DFT results

## NaPb3 (space group Pm-3m)
MACE-MPA-0 (machine-learned potential) results
remark: without LO-TO splitting
highest-frequency Γ mode without LO–TO splitting: 133 cm-1

## Ge3Si5 (space group Cmm2), under uniaxial strain of -1.6% in the [010] direction
Tersoff (force field) results
remark: without LO-TO splitting
highest-frequency Γ mode without LO–TO splitting: 517 cm-1

## In2GaAlSb4 (space group P3m1), -1.2% isotropic strain within the (0001) plane
PBEsol results
remark: without LO-TO splitting
highest-frequency Γ mode without LO–TO splitting: 310 cm-1

## CaHfNi10 (space group P6/mmm)
PET-OMat-S (machine-learned potential) results
remark: without LO-TO splitting
highest-frequency Γ mode without LO–TO splitting: 372 cm-1

## Sb4Se3Te3 (space group P2/m)
PET-OMAD-S+D3(BJ) (machine-learned potential) results
remark: without LO-TO splitting
highest-frequency Γ mode without LO–TO splitting: 183 cm-1

## InAlAsSb (space group P3m1)
PBE+D3(BJ) results
remark: without LO-TO splitting
highest-frequency Γ mode without LO–TO splitting: 343 cm-1

## Si3Ge5 (space group Pmm2), biaxially strained by +1.5% in the (100) plane, cell otherwise fixed
Tersoff (force field) results
remark: without LO-TO splitting
highest-frequency Γ mode without LO–TO splitting: 471 cm-1

## BaMgSe2 (space group R-3m), P = 6 GPa
MACE-MPA-0 (machine-learned potential) results
remark: without LO-TO splitting
highest-frequency Γ mode without LO–TO splitting: 256 cm-1

## LiPbN (space group P42/mmc), P = 6 GPa
PET-MAD-S 1.6 (machine-learned potential) results
remark: without LO-TO splitting
highest-frequency Γ mode without LO–TO splitting: 849 cm-1

## rock-salt AgF (space group Fm-3m)
PET-OMAD-S (machine-learned potential) results
remark: without LO-TO splitting
highest-frequency Γ mode without LO–TO splitting: 200 cm-1
measured: zone-centre TO phonon 5.1 THz (NaCl structure)

## KLiSnN2 (space group P-4m2), +1% isotropic strain within the (100) plane
PBEsol results
remark: without LO-TO splitting
highest-frequency Γ mode without LO–TO splitting: 553 cm-1

## KHgSb (space group P63/mmc)
SevenNet-l3i5+D3(BJ) (machine-learned potential) results
remark: doubtful: it relaxed to a cell whose proportions differ from the given one's by over 8%; without LO-TO splitting
highest-frequency Γ mode without LO–TO splitting: 121 cm-1

## MgMnTe2 (space group P3m1)
PET-OMat-S (machine-learned potential) results
remark: without LO-TO splitting
highest-frequency Γ mode without LO–TO splitting: 262 cm-1

## fluorite-type LuH2 (space group Fm-3m)
PBEsol results
remark: without LO-TO splitting
highest-frequency Γ mode without LO–TO splitting: 1200 cm-1
measured: highest zone-centre phonon 1200 cm⁻¹ (powder, Raman spectroscopy)

## γ-CuBr (space group F-43m)
LDA results
remark: without LO-TO splitting
highest-frequency Γ mode without LO–TO splitting: 162 cm-1
measured: highest zone-centre phonon 135 cm⁻¹ (77 K, inelastic neutron scattering)

## Y2Si3P4O3 (space group P-421m)
SevenNet-0 (machine-learned potential) results
remark: without LO-TO splitting
highest-frequency Γ mode without LO–TO splitting: 759 cm-1